{"formula": "Cs2N2F", "sg": "C2/m", "xc": "r²SCAN+rVV10", "heat of formation [eV atom⁻¹]": -1.32}
{"formula": "HfRh2Pt8", "sg": "C2/m", "xc": "r2SCAN", "EFG asymmetry (Hf)": 0.05, "EFG asymmetry (Rh)": 0.82}
{"formula": "Ba4SrO5", "sg": "I4/m", "case": "F on O's site, site 2b at 0 0 0.5, in the growth that favours it most", "xc": "r²SCAN with HSE06 band edges", "remark": "further charges may be stable", "formation energy E_f of the defect with charge 0 for a Fermi level at the top of the valence band [eV]": 0.39}
{"formula": "spinel zinc ferrite", "sg": "Fd3̄m", "experiment": "volume = 10.74 Å³/atom (diffraction)", "xc": "HSEsol", "average volume per atom [Å³ per atom]": 10.5}
{"formula": "amorphous Ca0.9Sc0.1O1.05 on Si", "xc": "r²SCAN with hybrid band edges", "remark": "a learned potential made the glass; this method failed its lab check", "conduction band offset (CBO, barrier for electrons) [eV]": 1.56}
{"formula": "monoclinic Y₈PtCu₂", "sg": "C2/m", "xc": "r2SCAN", "platinum electric field gradient (Vzz) [×10²¹ V/m²]": 8.97, "EFG asymmetry (Pt)": 0.25}
{"formula": "scheelite LuNbO4", "sg": "I41/a", "xc": "r²SCAN with HSE06 band edges", "remark": "only lower bounds", "EC − EF at the n-type dopability limit [eV]": 0.57}
{"formula": "trigonal BeF₂ (101̄1) with a Fe2P-type Pd₂Si (101̄0) overlayer", "xc": "r²SCAN+rVV10", "remark": "this method failed a lab check: work of separation", "ideal work of separation (W_sep) [J/m²]": 0.53}
{"formula": "monoclinic Sr₂NiNbO₆", "sg": "C2/m", "xc": "HSE06", "magnitude of the largest Ni magnetic moment within atomic spheres [μ_B]": 0.95}
{"formula": "orthorhombic Ti₃GeO₈", "sg": "C222", "case": "Al(Ge) center, optimal growth conditions for forming the defect", "xc": "r²SCAN with HSE06 band edges", "formation energy with the Fermi level at midgap [eV]": 0.52}
{"formula": "thortveitite-type magnesium pyrophosphate", "case": "Oᵢ center", "xc": "r²SCAN with HSE06 band edges", "trap level Et − Ev (+/2+) [eV]": 0.35}
{"formula": "monoclinic Sn₅Se₇", "sg": "C2/m", "xc": "HSE06+SOC", "intrinsic Seebeck coefficient at room temperature [μV K⁻¹]": -6, "intrinsic Seebeck coefficient at 600 K [μV K⁻¹]": 2, "intrinsic Seebeck coefficient at 900 K [μV K⁻¹]": 8}
{"formula": "orthorhombic Lu₃B₅O₁₂", "sg": "Pmna", "case": "Ge(B) center, Wyckoff position 4h (0, 0.46, 0.15), at the chemical potential limit most favourable to the defect", "xc": "r²SCAN with HSE06 band edges", "remark": "further charges may be stable", "formation energy with the Fermi level at midgap [eV]": 1.13}
{"formula": "BaGa2GeSe6", "sg": "P1", "xc": "r²SCAN+rVV10", "r.m.s. amplitude of vibration of germanium parallel to the a axis at 298 K [Å]": 0.099, "b-axis RMS displacement of Ge at 298 K [Å]": 0.104, "square root of the c-axis mean-square displacement (MSD) of Ge at 298 K [Å]": 0.109, "r.m.s. amplitude of vibration of selenium parallel to the a axis at 298 K [Å]": 0.117, "b-axis RMS displacement of Se at 298 K [Å]": 0.114, "square root of the c-axis mean-square displacement (MSD) of Se at 298 K [Å]": 0.115}
{"formula": "orthorhombic TlPbIrO₄", "sg": "Imma", "case": "193Ir Mössbauer spectrum", "xc": "r2SCAN", "electric quadrupole splitting at the iridium nucleus [mm/s]": -1.14, "iridium electric field gradient (Vzz) [×10²¹ V/m²]": -7.16, "EFG asymmetry (Ir)": 0.41}
{"formula": "orthorhombic YCoIr", "sg": "Imma", "xc": "r²SCAN+SOC", "mL(Y) with spins along the a direction [μ_B]": -0.010, "mL(Co) with spins along the a direction [μ_B]": 0.119, "mL(Ir) with spins along the a direction [μ_B]": 0.059, "Y orbital moment for magnetization along the c axis [μ_B]": -0.025, "Ir orbital moment for magnetization along the c axis [μ_B]": 0.047}
{"formula": "NbRh2Au", "sg": "Pmmn", "xc": "r2SCAN", "gold electric field gradient (Vzz) [×10²¹ V/m²]": 6.15, "EFG asymmetry (Au)": 0.67, "magnitude of CQ(Au) [MHz]": 81.3, "position of the highest-frequency peak in the gold NQR spectrum [MHz]": 43.6}
{"formula": "stibiocolumbite (NbSbO₄)", "case": "V(Nb) center, optimal growth conditions for forming the defect", "xc": "r²SCAN with HSE06 band edges", "formation energy E_f of the defect with charge +3 for a Fermi level at the top of the valence band [eV]": 3.83, "formation energy E_f of the defect with charge -5 for a Fermi level at the top of the valence band [eV]": 13.48}
{"formula": "trigonal RbK₃Os₂O₆", "sg": "P3̄", "xc": "r2SCAN", "magnitude of CQ(Os) [MHz]": 136, "position of the highest-frequency peak in the osmium NQR spectrum [MHz]": 68.2}
{"formula": "monoclinic Mn₂Pd₃Pt₂", "sg": "C2/m", "xc": "r2SCAN", "platinum electric field gradient (Vzz) [×10²¹ V/m²]": -2.99, "EFG asymmetry (Pt)": 0.28}
{"formula": "rhombohedral antimony selenide", "case": "p-type carriers", "xc": "HSE06+SOC", "Seebeck coefficient at room temperature and a carrier concentration of 1e+21 cm⁻³ [μV K⁻¹]": 38}
{"formula": "monoclinic YAuZn₁₁", "sg": "C2/m", "case": "197Au Mössbauer spectrum", "xc": "r2SCAN", "electric quadrupole splitting at the gold nucleus [mm/s]": -0.76, "gold electric field gradient (Vzz) [×10²¹ V/m²]": -6.51, "EFG asymmetry (Au)": 0.77}
{"formula": "BiI₃/In2Se3-down bilayer", "xc": "r²SCAN+rVV10", "interfacial dipole [eV]": -0.025}
{"formula": "NiAs-type cobalt(II) selenide", "xc": "r²SCAN+SOC", "Se orbital moment for magnetization along the c axis [μ_B]": 0.011, "mL(Se) with spins along the a direction [μ_B]": 0.011}
{"formula": "orthorhombic TiFeP", "sg": "Pnma", "xc": "r²SCAN+SOC", "MAE per unit volume [MJ/m³]": 0.081, "E_MCA [meV per magnetic atom]": 0.019}
{"formula": "orthorhombic WNiRhPt₃", "sg": "Cmcm", "xc": "r2SCAN", "rhodium electric field gradient (Vzz) [×10²¹ V/m²]": -2.40}
{"formula": "YMg2Ni9", "sg": "R-3m", "xc": "r²SCAN+SOC", "MAE per unit volume [MJ/m³]": -0.14, "E_MCA [meV per magnetic atom]": -0.015}
{"formula": "orthorhombic RbKS", "sg": "Pnma", "case": "p-type carriers", "xc": "r²SCAN+SOC", "max. power factor/τ (T = 300 K) [×10¹⁰ W/(m K² s)]": 6.4, "max. power factor/τ (T = 600 K) [×10¹⁰ W/(m K² s)]": 10, "max. power factor/τ (T = 900 K) [×10¹⁰ W/(m K² s)]": 11}
{"formula": "orthorhombic RbV(HPO₃)₂", "sg": "Cmc2₁", "xc": "r²SCAN+U", "r.m.s. amplitude of vibration of rubidium parallel to the a axis at 298 K [Å]": 0.125, "b-axis RMS displacement of Rb at 298 K [Å]": 0.127, "square root of the c-axis mean-square displacement (MSD) of Rb at 298 K [Å]": 0.125, "r.m.s. amplitude of vibration of vanadium parallel to the a axis at 298 K [Å]": 0.068, "b-axis RMS displacement of V at 298 K [Å]": 0.070, "square root of the c-axis mean-square displacement (MSD) of V at 298 K [Å]": 0.107}
{"formula": "CrCoRh6", "sg": "P4/mmm", "case": "neutral Rh vacancy, site 2f at 0 0.5 0, Rh-rich", "xc": "r2SCAN", "E_form [eV]": 1.95}
{"formula": "LiFeP2O7", "sg": "P21", "xc": "r²SCAN+U", "r.m.s. amplitude of vibration of lithium parallel to the a axis at 298 K [Å]": 0.123, "b-axis RMS displacement of Li at 298 K [Å]": 0.110, "square root of the c-axis mean-square displacement (MSD) of Li at 298 K [Å]": 0.122, "r.m.s. amplitude of vibration of iron parallel to the a axis at 298 K [Å]": 0.071, "b-axis RMS displacement of Fe at 298 K [Å]": 0.069, "square root of the c-axis mean-square displacement (MSD) of Fe at 298 K [Å]": 0.073}
{"formula": "trigonal LaAu₂ZnAl₂", "sg": "P3̄m1", "xc": "r2SCAN", "magnitude of CQ(Au) [MHz]": 109, "position of the highest-frequency peak in the gold NQR spectrum [MHz]": 54.3}